According to r2SCAN meta-GGA, the lutetium rhenium oxide Lu5Re2O12 (No. 12) has a G of 85 GPa and a Young's modulus E of 222 GPa. According to r2SCAN meta-GGA, monoclinic FeUGe has a redness minus yellowness (a* − b*) of -3.9. According to Boltzmann equation in r2SCAN, CaGeO3 garnet has a relative coherence contribution to the lattice thermal conductivity at 300 K (BTE, r2SCAN) of 17.41 % and a mode-averaged phonon linewidth normalized by frequency at 300 K with the r2SCAN meta-GGA of 1.4 %. At the r2SCAN meta-GGA level, MnPt (P4/mmm) shows a ratio of the second-largest to the largest principal plasma energy of 1, a solar absorptivity of a planar surface of 39 %, a visible light transmittance of a film 10 nm thick of 9 %, a −ε1/ε2 at 300 nm of 0.53, a reflectance R at λ = 300 nm of 56 % and a reflectance contrast between polarisations at 300 nm of 8 points. According to r2SCAN+U, Ni4B2S6O25 (No. 147) has a G of 49 GPa and a Young's modulus E of 120 GPa. According to perturbation theory (r2SCAN), the potassium indium bromide KInBr4 (No. 52) has a high-frequency dielectric constant used as input to AMSET of 3.0. At the Boltzmann equation in r2SCAN+U level, spinel Cr2CoO4 (No. 227) (remark: without scattering by spins) shows a κL,max/κL,min at 300 K from the r²SCAN+U phonon BTE of 1.00, a κ_lat along the lowest-conductivity axis (T = 300 K, BTE, r²SCAN+U) of 54.14 W/mK and a mean phonon thermal conductivity κph at 300 K calculated using r2SCAN with a Hubbard U correction of 54.14 W/mK. According to Boltzmann equation in r2SCAN, ZnSb2O6 (No. 136) has a relative coherence contribution to the lattice thermal conductivity at 300 K (BTE, r2SCAN) of 1.89 %, a lattice thermal conductivity anisotropy ratio κ_max/κ_min at 300 K (BTE, r2SCAN) of 1.06, a minimum over directions of the r2SCAN lattice thermal conductivity (LTC) at 300 K of 18.9 W/mK, a ⟨Γ/ω⟩ (phonon BTE, r2SCAN, 300 K) of 1.05 % and a direction-averaged lattice contribution to the thermal conductivity at 300 K from Boltzmann transport theory at the r2SCAN level of 19.24 W/mK. According to r2SCAN meta-GGA, a (0001)-oriented Sc10Ge3Sb3 surface (No. 189) has a surface formation energy of 1.1 J m-2. At the r2SCAN meta-GGA level, Cu2AgAsTe4 (No. 121) shows a B0 of 52 GPa. According to r2SCAN meta-GGA, Y3As2Se (No. 71) has a crystallographic density Dx of 5.62 g/cm3, a decomposition energy ΔEd (compound minus competing phases) of -7 meV per atom, a cohesive energy of 5.39 eV atom⁻¹ and a DOS at EF of 0.26 per eV per atom. At the Eliashberg theory (on r2SCAN's linear response, with PBEsol's spin-orbit correction) level, Y2CuSn6 (Cmmm) shows an electronic heat capacity coefficient calculated with r2SCAN, after any correction for spin-orbit interaction of 7.14 mJ/(mol K²), a Tc (anisotropic Eliashberg, r2SCAN, any SOC correction included) of 0.0 K, an EPC constant λ (r2SCAN, SOC-corrected where applicable) of 0.31, a r2SCAN-based isotropic Migdal–Eliashberg critical temperature corrected for spin-orbit interaction where applicable of 0.0 K, a product λ⟨ω²⟩ of EPC constant and mean square phonon frequency of 54.6 meV² and an ω_log (r2SCAN, with any SOC correction) of 11.6 meV. According to r2SCAN meta-GGA, Ga7BN8 (No. 8) (remark: without LO-TO splitting) has a highest optical phonon frequency at Γ of 770 cm-1. At the the bands' velocities (r2SCAN, with PBEsol's spin-orbit correction) level, the lutetium zirconium nitride LuZr2N3 (No. 71) shows an unscreened plasma frequency ωp from the r²SCAN functional of 6.85 eV. At the Boltzmann equation in r2SCAN+U level, the magnesium nickel oxide MgNi4O8 (No. 166) (temperature: 300) shows a mean relative phonon linewidth at 300 K (BTE, r2SCAN+U) of 0.57 % and a coherence fraction κC/κL at 300 K (r2SCAN+U, BTE) of 0.91 %. At the r2SCAN+rVV10 level, the tantalum molybdenum nitride Ta3Mo3N4 (No. 99) shows a volume per atom of 12 Å3/atom. According to r2SCAN+rVV10, monoclinic CoSb2 (No. 14) has a volume per atom of 20 Å3/atom. At the HSE06 hybrid DFT level, Sr8Sb4OF2 (No. 139) shows a computed minimum direct band gap of 0.67 eV. According to Boltzmann equation in r2SCAN, MgCN2 (No. 166) has a relative coherence contribution to the lattice thermal conductivity at 300 K (BTE, r2SCAN) of 1.05 %, a lattice thermal conductivity anisotropy ratio κ_max/κ_min at 300 K (BTE, r2SCAN) of 1.22, a worst-direction phonon thermal conductivity kph at 300 K (Boltzmann transport, r2SCAN) of 23.76 W/mK, a ⟨Γ/ω⟩ (phonon BTE, r2SCAN, 300 K) of 1.11 % and a direction-averaged lattice contribution to the thermal conductivity at 300 K from Boltzmann transport theory at the r2SCAN level of 25.48 W/mK. At the r2SCAN meta-GGA level, a (101)-oriented Ba2Si5N8 surface (No. 31) (remark: may be polar) shows a surface formation energy of 2.0 J m-2. According to r2SCAN meta-GGA, ZnCuAgSiTe4 (No. 82) (temperature: 300) has a lattice thermal conductivity κL in the c direction at 300 K from the phonon BTE with the r2SCAN functional of 2.98 W/mK. At the r2SCAN meta-GGA level, Zn5Se4S (I-4) shows a crystallographic density Dx of 5.08 g/cm3, a decomposition energy ΔEd (compound minus competing phases) of 4 meV per atom and a cohesive energy of 2.92 eV atom⁻¹. At the r2SCAN meta-GGA level, the manganese iron germanide Mn2Fe3Ge (No. 141) shows a crystallographic density Dx of 7.65 g/cm3, a decomposition energy ΔEd (compound minus competing phases) of 98 meV per atom, a cohesive energy of 4.05 eV atom⁻¹ and a DOS at EF of 0.51 per eV per atom. According to r2SCAN meta-GGA, 4H hexagonal Ag has a volume per atom of 17 Å3/atom. Experiment gives it a volume of 18.04 Å³/atom (diffraction). According to r2SCAN meta-GGA, BiSbTeSe2 (No. 160) has a formation enthalpy of -0.3 eV atom⁻¹. At the r2SCAN, from the optical spectrum level, the tantalum silicide Ta3Si2 (No. 127) shows a ħω_p (Drude) of 4.22 eV. According to Slack's formula on r2SCAN's elastic constants, the strontium zirconium oxide SrZrO3 (No. 62) has a lattice thermal conductivity at 300 K from the Slack model of 11.2 W/mK. Experiment gives it a thermal conductivity of 0.0226 W/(cm K), or 2.26 W/(m K) (ceramic, 298.2 K, 88% dense). According to Boltzmann equation in r2SCAN, tetragonal LaOF (P4/nmm) has a relative coherence contribution to the lattice thermal conductivity at 300 K (BTE, r2SCAN) of 3.00 %, a lattice thermal conductivity anisotropy ratio κ_max/κ_min at 300 K (BTE, r2SCAN) of 1.76, a worst-direction phonon thermal conductivity kph at 300 K (Boltzmann transport, r2SCAN) of 4.78 W/mK, a ⟨Γ/ω⟩ (phonon BTE, r2SCAN, 300 K) of 2.40 % and a κl,avg at T = 300 K (r²SCAN) of 7.19 W/mK. At the r2SCAN+rVV10, with independent particles level, La3Al2Sn2 intermetallic (No. 71) shows an optical constant k of the film at 248 nm of 2.32 and a n (film, λ = 248 nm) of 1.96. At the r2SCAN meta-GGA level, Mg3Ir intermetallic (No. 194) shows a computed band-gap energy of 0.0 eV. At the r2SCAN meta-GGA level, VIr2 intermetallic (No. 141) shows a crystallographic density Dx of 17.43 g/cm3, a decomposition energy ΔEd (compound minus competing phases) of 35 meV per atom, a cohesive energy of 6.84 eV atom⁻¹ and a DOS at EF of 0.65 per eV per atom. At the Boltzmann equation in r2SCAN level, Al2ZnGeN4 (No. 121) shows a relative coherence contribution to the lattice thermal conductivity at 300 K (BTE, r2SCAN) of 0.23 %, a lattice thermal conductivity anisotropy ratio κ_max/κ_min at 300 K (BTE, r2SCAN) of 1.11, a worst-direction phonon thermal conductivity kph at 300 K (Boltzmann transport, r2SCAN) of 73.56 W/mK, a ⟨Γ/ω⟩ (phonon BTE, r2SCAN, 300 K) of 0.43 % and a κl,avg at T = 300 K (r²SCAN) of 79.04 W/mK.